Calculated properties

| Crystal | Space group | Case | expt. | Theory | Remark | Mean atomic volume [Å³ per atom] |
|---|---|---|---|---|---|---|
| low quartz (silicon(IV) oxide) | - | - | volume 12.56 Å³/atom (diffraction) | SevenNet-0 (machine-learned potential) | - | 13.4 |
| cubic SnZnPt2 | F-43m | - | - | PET-OMAD-S (machine-learned potential) | - | 16.2 |
| monoclinic NbVAs2Cl2 | P2/m | biaxially strained by +1% in the (010) plane | - | PET-OMat-S (machine-learned potential) | - | 21.4 |
| trigonal GeSSe | P3m1 | - | - | optB88-vdW | - | 22.1 |
| cubic magnesium thioindate | Fd-3m | - | volume 21.80 Å³/atom (diffraction) | PET-MAD-S 1.6 (machine-learned potential) | - | 22.5 |
| delta-molybdenum mononitride | P6_3mc | - | volume 10.01 Å³/atom (diffraction) | GGA-PBE | - | 10.1 |
| Pb5MgS4Se2 | Amm2 | - | - | LDA | - | 24.8 |
| CdZrO3 | R3c | - | - | MACE-MPA-0+D3(BJ) (machine-learned potential) | - | 13.3 |
| rhombohedral dibismuth tritelluride | R-3m | - | volume 33.95 Å³/atom (diffraction) | PBE+D3(BJ) | - | 33.6 |
| rhombohedral In4CdAs4O | R3m | - | - | r²SCAN | - | 26.2 |
| rhombohedral ordered GeTe0.75Se0.25 | R3m | - | - | r²SCAN | - | 27.2 |
| BaSrZr2O6 | P4/mmm | +2.4% uniaxial strain along [001] | - | rigid-ion Morse (force field) | - | 14.8 |
| tetragonal Cu4CaBaO4 | I-4m2 | - | - | rigid-ion Morse (force field) | doubtful: it relaxed to a cell whose proportions differ from the given one's by over 8% | 13.8 |
| monoclinic Ta2ZrHfO8 | Pm | [100] axis strained uniaxially by -4.5% | - | r²SCAN | - | 10.9 |
| rhombohedral InBGaAl2P5 | R3m | - | - | r²SCAN | - | 19.7 |
| orthorhombic LaSbN2I2 | Pmm2 | external pressure of 2 GPa | - | vdW-DF | - | 28.6 |